Computed values

At the r2SCAN level, LaInH in P4/mmm shows a density of 6.90 g/cm³, a cohesive energy of 3.34 eV/atom and a states at Fermi level of 0.468 per eV per atom.
At the r2SCAN level, Ta₄MgC₅ in I4/mmm, #139 shows an energy of formation of -0.5 eV/atom.
At the r²SCAN+rVV10 level, LaRbTe₄ in P4/nbm, #125 shows an energy of formation of -1.2 eV/atom.
At the PBE level, Mo₂Hf in Fd-3m, #227 shows a bulk modulus of 196 GPa.
At the r²SCAN+rVV10 level, TiKF₄ in Cmcm, #63 shows an energy of formation of -3.5 eV/atom.
According to r2SCAN, ScHfNiC3 in P4/nmm has a density of 8.04 g/cm³, an energy above competing phases of 26 meV/atom, a cohesive energy of 6.91 eV/atom and a states at Fermi level of 0.24 per eV per atom.
According to r2SCAN, YPd2Cd in Fm-3m has a bulk modulus of 108 GPa.
According to r2SCAN, TcRe₃ in P6₃/mmc, #194 has a net moment of 0.0 μB/atom.
At the r²SCAN+U level, Cr2O3 in Pccn shows a volume of 10 Å³/atom. Experiment gives Cr2O3 (R-3c) a volume of 9.64 Å³/atom (diffraction).
At the r2SCAN level, Mn₂Sr₃P₄ in C2/m, #12 shows an energy of formation of -1.0 eV/atom.
At the r²SCAN+rVV10 level, CsNb2Cl5 in I4mm shows a spin polarisation of a current along its best direction of 20 %, a largest altermagnetic splitting of 0.58 eV, a mean altermagnetic splitting of 0.232 eV and a lead of the best altermagnetic order over the best other of -0.3 meV per magnetic atom.
According to r2SCAN, HgZnO2 in I-4m2 has a volume of 16 Å³/atom.
According to r²SCAN+D4, rhombohedral WS₂ has a step in the vacuum level across a free layer of 0.00 eV.
According to r²SCAN+rVV10, Mn₃TlO₆ in C2/m, #12 has a volume of 14 Å³/atom.
According to r²SCAN+U, CrCuF₆ in P-31c, #163 has a largest atomic moment of 2.19 μB, a magnetisation of 0.14 T and a lead of parallel spins over the best other order of -175 meV per magnetic atom.
At the r2SCAN level, Sr2NiH4 in Pnma shows an energy of formation of -0.6 eV/atom.
At the the learned potential PET-OMATPES level, Pd₂FeTe₂ in Ibam, #72 shows a height above the crystal of the lowest other structure found, in a learned potential at its own relaxed structures of 3 meV per atom.
At the HSE06 level, double perovskite Ca₂NaIO₆ shows a calculated least direct gap of 5.02 eV.
According to HSE06, durangite (NaAlAsO₄F) has a calculated least direct gap of 6.01 eV.
At the r2SCAN level, Mn4Ni2RuPd in I4/mmm shows a net moment of 0.0 μB/atom.
At the r²SCAN+U level, Ta₂Mn₂O₉ in P1, #1 shows a net moment of 0.0 μB/atom.
According to r²SCAN+rVV10, VLiRb₂I₆ in C2/m, #12 (remark: the magnetic order is undecided) has a largest atomic moment of 1.95 μB, a magnetisation of 0.00 T and a lead of parallel spins over the best other order of 0.0 meV per magnetic atom.
At the r2SCAN level, MnVO(PO4) in C2/c shows a net moment of 0.4 μB/atom.
According to r2SCAN, Th₂GdB₆C₃ in P6/mmm, #191 has an energy of formation of -0.6 eV/atom.
At the HSE06 level, defect chalcopyrite Ga₂CdTe₄ in I-4, #82 shows a calculated band gap of 1.9 eV.
At the r2SCAN level, FeTeSe in P2₁3, #198 shows a net moment of 0.0 μB/atom.
At the r2SCAN level, NiLuSi₂ in Immm, #71 shows a volume of 15 Å³/atom.
At the r²SCAN+D4 level, SiH3Cl in Cmc21 shows an energy of formation of -0.4 eV/atom.
According to r²SCAN+rVV10, NaB₃O₅ in C2/c, #15 has a density of 2.62 g/cm³, an energy above competing phases of 15 meV/atom and a cohesive energy of 6.38 eV/atom. In experiments on (Na2O)0.25(B2O3)0.75 (alloy, amorphous), the density is 2.266 g/cm³ (annealed glass, batch composition, Archimedes in kerosene).
According to r2SCAN, Ni₂Sr in P6₃/mmc, #194 has a volume of 17 Å³/atom.
According to r²SCAN+U+rVV10, VO in Amm2, #38 has a density of 5.58 g/cm³ and an energy above competing phases of 34 meV/atom. Experiment gives VO (rock-salt, Fm-3m) a density of 5.758 g/cm³ (287 K).
At the r²SCAN+U level, Tc₂V₃F₁₅ in Cm, #8 shows an energy of formation of -2.8 eV/atom.